DFT results

formula & symmetry & case & method & remark & result & expt. \\
\hline
Rh$_{3}$P$_{2}$ & P$\bar{4}$m2, tetragonal & - & r2SCAN+rVV10 & - & average DOS within approximately ±0.2 eV of the Fermi level 0.451 states/eV per atom & - \\
BaBiSeS & R3m, rhombohedral & - & DFT (LDA) & - & average DOS within approximately ±0.2 eV of the Fermi level 0.480 states/eV per atom; average Fermi velocity 4.238 10⁵ m/s & - \\
CaSb$_{2}$RuO$_{6}$ & R3, rhombohedral & -4.5% [0001] uniaxial strain & DFT-PBEsol & - & average DOS within approximately ±0.2 eV of the Fermi level 0.445 states/eV per atom; spin polarization ratio near the Fermi energy -81.57 %; largest on-site spin moment 1.079 Bohr magnetons; elastic strain energy 4.180 meV atom⁻¹; uniaxial normal stress (compression negative) -2.189 GPa & - \\
MnP-type PdSi & Pnma, orthorhombic & +2.25% [010] uniaxial strain & mTASK & - & average DOS within approximately ±0.2 eV of the Fermi level 0.197 states/eV per atom & - \\
PdIn$_{5}$ & P4/mmm, tetragonal & +1.5% [110] uniaxial strain, lateral dimensions fixed & OFR2 & - & average DOS within approximately ±0.2 eV of the Fermi level 0.385 states/eV per atom & - \\
Hf$_{5}$C$_{4}$O & R$\bar{3}$m, rhombohedral & -3% [11$\bar{2}$0] uniaxial strain, lateral dimensions fixed & SOGGA & - & average DOS within approximately ±0.2 eV of the Fermi level 0.272 states/eV per atom & - \\
Y3PdIn5 & P-62m & - & r2SCAN-L & - & average DOS within approximately ±0.2 eV of the Fermi level 0.319 states/eV per atom & - \\
Ta$_{2}$NbS$_{6}$ & P$\bar{3}$1m, trigonal & - & rev-vdW-DF2 & - & average DOS within approximately ±0.2 eV of the Fermi level 0.522 states/eV per atom & - \\
Hf$_{2}$NbAl & Cmcm, orthorhombic & -2% [001] uniaxial strain & r2SCAN+SOC & - & average DOS within approximately ±0.2 eV of the Fermi level 0.774 states/eV per atom & - \\
Ir$_{2}$Ge$_{3}$ & C2/c, monoclinic & - & optB88-vdW & - & average DOS within approximately ±0.2 eV of the Fermi level 0.258 states/eV per atom & - \\
Ba$_{2}$PtFeZn$_{6}$ & Fm$\bar{3}$m, cubic & - & DFT-PBEsol & - & average DOS within approximately ±0.2 eV of the Fermi level 0.524 states/eV per atom & - \\
VRh & P4/mmm & +1% uniaxial strain along [100] & TASK & - & average DOS within approximately ±0.2 eV of the Fermi level 1.017 states/eV per atom; average Fermi velocity 4.624 10⁵ m/s & - \\
W$_{2}$CoPt & Pmmm, orthorhombic & - & DFT-PBEsol & - & average DOS within approximately ±0.2 eV of the Fermi level 0.751 states/eV per atom; average Fermi velocity 3.220 10⁵ m/s; spin polarization ratio near the Fermi energy 17.29 %; modulus of rigidity (Hill average) 133.0 GPa; E$_{VRH}$ 349.4 GPa; largest on-site spin moment 0.278 Bohr magnetons & - \\
V$_{6}$Zn$_{2}$N & P4/mmm, tetragonal & - & r2SCAN-L & - & average DOS within approximately ±0.2 eV of the Fermi level 0.868 states/eV per atom & - \\
GeSe & P6$_{3}$/mmc, hexagonal & P = 2 GPa & r2SCAN+rVV10 & - & average DOS within approximately ±0.2 eV of the Fermi level 0.163 states/eV per atom; average Fermi velocity 6.979 10⁵ m/s; enthalpy referenced to the rock salt (B1) polymorph 93.01 meV atom⁻¹ & - \\
B2 WMo & Pm$\bar{3}$m, cubic & - & DFT-PBEsol & - & average DOS within approximately ±0.2 eV of the Fermi level 0.519 states/eV per atom; average Fermi velocity 6.413 10⁵ m/s & - \\
VMo$_{3}$Au$_{2}$ & P1, triclinic & lattice parameters set to Nb$_{3}$VAu$_{2}$ values & DFT-PBEsol & - & average DOS within approximately ±0.2 eV of the Fermi level 0.815 states/eV per atom & - \\
InAlPSb & P2$_{1}$/m, monoclinic & +2% (001) biaxial strain, out-of-plane dimension fixed & DFT-HSE06 & - & average DOS within approximately ±0.2 eV of the Fermi level 0.233 states/eV per atom; elastic strain energy 7.353 meV atom⁻¹; average in-plane normal stress (+ tensile, − compressive) 2.431 GPa & - \\
InBi & P-6m2 & +2% uniaxial strain along [0001], other dimensions held & DFT-HSE06 & doubtful: it relaxed to a cell whose proportions differ from the given one's by over 8% & average DOS within approximately ±0.2 eV of the Fermi level 0.449 states/eV per atom; average Fermi velocity 11.93 10⁵ m/s; elastic strain energy 3.800 meV atom⁻¹; uniaxial normal stress (compression negative) 1.696 GPa & - \\
FeAlSn & I4mm & +2.25% biaxial strain in the (001) plane & DFT (LDA) & - & average DOS within approximately ±0.2 eV of the Fermi level 0.344 states/eV per atom; average Fermi velocity 3.797 10⁵ m/s; spin polarization ratio near the Fermi energy 16.54 %; largest on-site spin moment 1.059 Bohr magnetons; magnetocrystalline anisotropy energy (positive for an easy axis) 0.031 meV atom⁻¹; magnetocrystalline anisotropy energy per unit volume (positive values favor an easy axis) 0.329 MJ/m³ & - \\
BaPdAs & P$\bar{6}$m2, hexagonal & - & LAK & doubtful: the average over energy may be far from the value at the Fermi level itself, and can even change the other way & average DOS within approximately ±0.2 eV of the Fermi level 0.541 states/eV per atom & - \\
B2 LuZn & Pm$\bar{3}$m, cubic & biaxially strained by -1.6% in the (001) plane & rev-vdW-DF2 & - & average DOS within approximately ±0.2 eV of the Fermi level 0.880 states/eV per atom; average Fermi velocity 3.794 10⁵ m/s; elastic strain energy 3.400 meV atom⁻¹; average in-plane normal stress (+ tensile, − compressive) -1.393 GPa & - \\
KReBr$_{6}$ & R$\bar{3}$, rhombohedral & -3% (0001) biaxial strain, out-of-plane dimension fixed & OFR2 & - & average DOS within approximately ±0.2 eV of the Fermi level 0.559 states/eV per atom; spin polarization ratio near the Fermi energy 100 %; largest on-site spin moment 1.647 Bohr magnetons & - \\
LaPd5Al4 & P4/mmm & - & LDA (VWN) & - & average DOS within approximately ±0.2 eV of the Fermi level 0.364 states/eV per atom & - \\
CoPt3 & Pm-3m & - & DFT-r2SCAN & - & average DOS within approximately ±0.2 eV of the Fermi level 0.747 states/eV per atom; average Fermi velocity 4.143 10⁵ m/s; spin polarization ratio near the Fermi energy -14.81 %; modulus of rigidity (Hill average) 97.97 GPa; E$_{VRH}$ 259.2 GPa; elastic stiffness c11 341.1 GPa & C11 = 297 GPa (L12 ordered (Cu3Au type), single crystal, 300 K, inelastic neutron scattering) \\
Au$_{3}$Mg$_{4}$ & I4/mmm, tetragonal & biaxially strained by +3.6% in the (110) plane & DFT-r2SCAN & - & average DOS within approximately ±0.2 eV of the Fermi level 0.301 states/eV per atom; elastic strain energy 21.22 meV atom⁻¹; average in-plane normal stress (+ tensile, − compressive) 4.625 GPa & - \\
Sc$_{4}$Bi$_{2}$SeS & I$\bar{4}$m2, tetragonal & - & DFT-HSE06 & - & average DOS within approximately ±0.2 eV of the Fermi level 0.400 states/eV per atom & - \\
Co$_{4}$Ag$_{3}$ & R$\bar{3}$m, rhombohedral & - & BEEF-vdW & - & average DOS within approximately ±0.2 eV of the Fermi level 0.637 states/eV per atom; spin polarization ratio near the Fermi energy -55.06 %; largest on-site spin moment 1.747 Bohr magnetons & - \\
UCuSb$_{2}$ & P4/nmm, tetragonal & - & DFT (LDA) & - & average DOS within approximately ±0.2 eV of the Fermi level 2.147 states/eV per atom; spin polarization ratio near the Fermi energy 82.96 %; largest on-site spin moment 1.990 Bohr magnetons & - \\
In$_{2}$SiSTe$_{2}$ & I4mm, tetragonal & - & DFT-PBEsol & doubtful & average DOS within approximately ±0.2 eV of the Fermi level 0.478 states/eV per atom & - \\
CoCu$_{5}$ & P2/m, monoclinic & - & optB86b-vdW & - & average DOS within approximately ±0.2 eV of the Fermi level 0.537 states/eV per atom; spin polarization ratio near the Fermi energy -36.63 %; largest on-site spin moment 1.270 Bohr magnetons & - \\
HfSbTe$_{4}$ & C2/m, monoclinic & - & HSE06+D3(BJ) & - & average DOS within approximately ±0.2 eV of the Fermi level 0.322 states/eV per atom & - \\